## IrV3O8 (C2/m)
vdW-DF-C09 results
net spin moment: 0.14 μB per atom

## Cr2AlNbTe6 (R3)
HSE06 results
net spin moment: 0.39 μB per atom

## Mn2Ga4O9 (Pbam)
PBE+U results
net spin moment: 0.53 μB per atom

## orthorhombic Ca2Ni3O5 (Immm)
r2SCAN results
net spin moment: 0.46 μB per atom

## orthorhombic MnPd2 (Pnma)
PBEsol results
net spin moment: 0.00 μB per atom

## orthorhombic HfVTi2O8 (Cmmm)
LDA+U results
net spin moment: 0.08 μB per atom

## LiPbTiH6 (F-43m)
LDA results
net spin moment: 0.01 μB per atom

## monoclinic KNiV2O7 (P2/c)
PBE+U results
net spin moment: 0.09 μB per atom

## rhombohedral GaFeO3 (R32)
PBE results
remark: not the ground state
net spin moment: 1.00 μB per atom
lab value: GaFeO3 (orthorhombic Pc2_1n, Pna21): saturation moment per atom = 0.09 μB (ceramic, 5 K, vibrating sample magnetometry)

## cubic Mg7Mn (Fm-3m)
PBEsol results
remark: not the ground state
net spin moment: 0.45 μB per atom

## CaRu2ZrO6 (R32)
PBEsol results
net spin moment: 0.18 μB per atom

## tetragonal ordered Sr0.5Ca0.5RuO3 (I-42m)
PBE results
net spin moment: 0.38 μB per atom

## triclinic nickel metavanadate, +1% axial strain in the [001] direction
PBEsol results
net spin moment: 0.22 μB per atom

## RuScAl2O6 (R3)
PBEsol results
net spin moment: 0.10 μB per atom

## cubic ZrMn2 (Fd-3m), using the ZrV2 cell parameters
PBE results
net spin moment: 0.72 μB per atom

## TaNbCo4 (F-43m), spins ferromagnetic
PBE results
net spin moment: 0.09 μB per atom

## rhombohedral bismuth ferrite (R3c), +3% axial strain in the [0001] direction
r2SCAN results
remark: not the ground state
net spin moment: 1.00 μB per atom
lab value: BiFeO3 (perovskite): saturation moment per atom = 0.01 μB (in a saturating field, 5 K, weak ferromagnetism of canted antiferromagnet, epitaxial film, SQUID magnetometry)

## hexagonal Cr3Fe3Sn2 (P-6m2), +2% axial strain in the [0001] direction
WC results
net spin moment: 0.89 μB per atom

## tetragonal La3TiAl2O9 (P4/mmm)
SCAN results
net spin moment: 0.05 μB per atom

## rhombohedral AsMn2SbO6 (R3m), -3% equibiaxial strain in (0001)
PBE results
net spin moment: 0.80 μB per atom

## TiNb3Co4 (P4/mmm), +2% biaxial strain in the (001) plane, other dimensions held
LDA results
net spin moment: 0.33 μB per atom

## CoZnO2 (P3m1), spins ferromagnetic
r2SCAN results
net spin moment: 0.75 μB per atom

## monoclinic ordered Mg0.5Zn0.5VF5 (C2)
WC results
net spin moment: 0.29 μB per atom

## hexagonal ScFeGe (P-62m), +1% equibiaxial strain in (10-10)
LDA results
net spin moment: 0.54 μB per atom